Calculated properties

compound; symmetry; system; method; result; observed
BeTeO4; No. 82; -; PBEsol; electron effective mass 0.67 electron masses; -
α-cristobalite SiO2; -; uniaxially strained by +2% along [110]; PET-OMat-S (machine-learned potential); volume 16 Å³ per atom; unstrained SiO2 (P41212): volume 14.27 Å³/atom (diffraction)
LiBiO3; R3c; -; PBEsol; electron effective mass 0.49 electron masses; -
Na5LiSe6; P-62m; at 1.5 GPa; PBEsol; volume 23 Å³ per atom; -